Simulation summary

PBE+U run on cubic Na2MoO4 finished: lattice constant a = 9.222 Å [experiment: a = 9.12 Å (spinel)]
DFT (LDA) run on ZnSO4·7H2O [P212121] finished: V/N = 8.1 Å³ per atom
PBE0 run on gamma-CuBr [F-43m] finished: clamped-ion dielectric permittivity ε(∞) = 4.10 [experiment: electronic permittivity 4.4]
DFT-PBE run on tetragonal As2 U1 [P4/nmm] finished: V/N = 21.2 Å³ per atom [experiment: volume 21.15 Å³/atom (diffraction)]